Calculated properties

With r2SCAN, we obtain for trigonal CdHgSSe [P3m1] an atomic volume of 27.5 Å³ per atom.

Calculations on rock salt HfN with revTPSS yield an atomic volume of 11.5 Å³ per atom. As measured, it has a volume of 11.53 Å³/atom (diffraction).

With PET-OMAD-S (machine-learned potential), we obtain for Zn2La [Fd-3m] an atomic volume of 19.9 Å³ per atom. Measurements on Zn2La (Imma) find a volume of 23.00 Å³/atom (diffraction).

Calculations on orthorhombic ordered Ta0.5Nb0.5N [Imm2] with SCAN yield an atomic volume of 10.9 Å³ per atom.

Calculations on L11 NiCu [R-3m] (-0.8% uniaxial strain along [1-100]) with PBEsol yield an atomic volume of 10.7 Å³ per atom.

Calculations on orthorhombic Ni3In3Sn2 [Pmm2] with optB88-vdW yield an atomic volume of 20.8 Å³ per atom.

Calculations on orthorhombic Ba2SrTi3O9 [Cmmm] (under biaxial strain of +1.5% in the (001) plane) with SevenNet-l3i5 (machine-learned potential) yield an atomic volume of 13.1 Å³ per atom.

Calculations on monoclinic ordered Sc0.875Al0.125N [C2/m] (+1.2% strain applied along the [100] axis) with PBEsol yield an atomic volume of 10.9 Å³ per atom.

With GFN1-xTB (tight binding), we obtain for AlB3N4 [Imm2] (at 6 GPa) an atomic volume of 9.2 Å³ per atom.

With r2SCAN, we obtain for trigonal HfZrTiN3 [P3m1] (under biaxial strain of -2.4% in the (0001) plane) an atomic volume of 10.8 Å³ per atom.

Calculations on trigonal Sn3Si3C4Ge2 [P3m1] (at p = 20 GPa) with PET-MAD-S 1.6 (machine-learned potential) yield an atomic volume of 14.2 Å³ per atom.

Calculations on tetragonal Mg3Cu2O5 [I4/mmm] with SevenNet-l3i5 (machine-learned potential) yield an atomic volume of 9.6 Å³ per atom.

Calculations on tetragonal Ga2AlAs3 [I-4m2] with GFN1-xTB (tight binding) yield an atomic volume of 23.2 Å³ per atom.

Calculations on trigonal VSnS3Se [P3m1] with PBE+D3(BJ) yield an atomic volume of 20.3 Å³ per atom.

With r2SCAN, we obtain for tetragonal ordered Ga0.5Al0.5P [P-4m2] (at p = 3 GPa) an atomic volume of 19.8 Å³ per atom.

With PBE+D3(BJ), we obtain for orthorhombic RuSe2 [Pnnm] an atomic volume of 18.1 Å³ per atom. Experimentally, RuSe2 (Pa-3) has a volume of 17.42 Å³/atom (diffraction).